## fluorite-type AuIn2
revPBE+D3 results
B0: 65 GPa

## rhodochrosite (MnCO3) (R-3c)
vdW-DF3-opt2 results
B0: 106 GPa
expt.: bulk modulus = 107 GPa (calcite structure, powder, 300 K, high-pressure energy-dispersive XRD)

## Sr (Fm-3m)
revTPSS results
B0: 11 GPa
expt.: bulk modulus = 11.6 GPa (fcc)

## alpha-CsPbCl3
PBEsol results
B0: 25 GPa
expt.: bulk modulus = 20.5 GPa (cubic perovskite, 323 K, adiabatic, from single-crystal constants, pulse ultrasonic elastic constants)

## Th3P4-type La3S4
r2SCAN results
B0: 79 GPa
expt.: bulk modulus = 71.3 GPa (experimental value quoted in Table 1)

## triclinic FeGe(OH)6 (P1)
r2SCANh results
B0: 85 GPa
expt.: FeGe(OH)6 (tetragonal stottite, P42/n): bulk modulus = 78.4 GPa (single crystal, 300 K, high-pressure single-crystal X-ray diffraction)

## rutile ZnF2 (P42/mnm)
rev-vdW-DF2 results
B0: 105 GPa
expt.: bulk modulus = 110.54 GPa (rutile, 298 K, adiabatic, Hill average of single-crystal constants, ultrasonic pulse)

## hexagonal MgB2
r2SCAN+rVV10 results
B0: 154 GPa
expt.: bulk modulus = 143.9 GPa (ceramic, resonant ultrasound spectroscopy)